## rhombohedral chromium(III) fluoride (space group R-3c)
HSE06 hybrid DFT results
ΔEf: -3.05 eV atom⁻¹
experimental value: formation enthalpy -1110 kJ/mol (298 K)

## Ba3NiSb2O9 (space group P63mc)
PBE+D3 results
ΔEf: -2.05 eV atom⁻¹

## CaZn2P2 (space group P-3m1)
GGA-PBE results
ΔEf: -0.72 eV atom⁻¹

## CuFeS2 (space group I-42d)
revPBE+D3 results
remark: D3 may have made this false
ΔEf: -0.44 eV atom⁻¹
experimental value: formation enthalpy -45.5 kcal/mol (298 K)

## orthorhombic neodymium(III) telluride (space group Pnma)
rVV10 results
ΔEf: -1.43 eV atom⁻¹
experimental value: Nd2Te3 (phase not stated): formation enthalpy -190 kcal/mol (298 K)

## monoclinic gallium trichloride (space group C2/m)
MACE-MPA-0 (a learned potential that was trained on PBE), at its own relaxed structure and not DFT's results
ΔEf: -1.11 eV atom⁻¹
experimental value: formation enthalpy -525 kJ/mol (298 K, thermochemical tables)

## orthorhombic molybdenum diiodide (space group Cmce)
r2SCAN+D4 results
ΔEf: -0.45 eV atom⁻¹
experimental value: formation enthalpy -105 kJ/mol

## L21 GaMnRu2
rev-vdW-DF2 results
ΔEf: -0.23 eV atom⁻¹

## cubic calcium titanate
r2SCAN meta-GGA results
ΔEf: -3.37 eV atom⁻¹
experimental value: CaTiO3 (Pnma): formation enthalpy -1660.6 kJ/mol (298 K)

## cubic MnPd (space group Pm-3m)
r2SCAN+rVV10 results
ΔEf: -0.54 eV atom⁻¹

## In4Se3 (space group Pnnm)
r2SCAN+D3 results
ΔEf: -0.56 eV atom⁻¹

## rock-salt rubidium iodide
GGA-PBE results
ΔEf: -1.52 eV atom⁻¹
experimental value: formation enthalpy -330 kJ/mol (298 K, thermochemical table)

## spinel zinc cobaltite
GGA-PBEsol results
ΔEf: -1.27 eV atom⁻¹

## spinel-type potassium tetracyanozincate
SCAN results
ΔEf: -0.20 eV atom⁻¹
experimental value: formation enthalpy -100 kJ/mol (298 K)

## lacunar spinel AlS8V4 (space group F-43m)
vdW-DF-cx results
ΔEf: -1.09 eV atom⁻¹

## antifluorite beryllium carbide
optB88-vdW results
ΔEf: -0.34 eV atom⁻¹
experimental value: formation enthalpy -28 kcal/mol (cubic)

## monoclinic Cu2O2Pb (space group C2/c)
r2SCAN+D4 results
ΔEf: -0.80 eV atom⁻¹

## Na5Al3F14 (space group P4/mnc)
SCAN results
ΔEf: -3.56 eV atom⁻¹
experimental value: formation enthalpy -7581.4 kJ/mol (chiolite, single crystal, 298.15 K, solid-electrolyte emf)

## brown phase BaCuNd2O5
HSEsol results
ΔEf: -2.78 eV atom⁻¹

## uvarovite (Ca3Cr2O12Si3)
RPBE results
ΔEf: -2.58 eV atom⁻¹
experimental value: formation enthalpy -6034.6 kJ/mol (uvarovite, 298 K)

## monoclinic I6TeTl2 (space group P21/c)
r2SCAN meta-GGA results
ΔEf: -0.45 eV atom⁻¹

## trigonal antimony triiodide
revPBE results
remark: it relaxed far from the starting structure
ΔEf: -0.37 eV atom⁻¹
experimental value: formation enthalpy -100 kJ/mol, or -0.259 eV/atom (BiI3 type)

## L12 LuPt3 (space group Pm-3m)
HSE06, corrected for spin-orbit coupling results
ΔEf: -1.11 eV atom⁻¹

## cubic potassium tetracyanocadmate (space group Fd-3m)
vdW-DF2 results
ΔEf: -0.26 eV atom⁻¹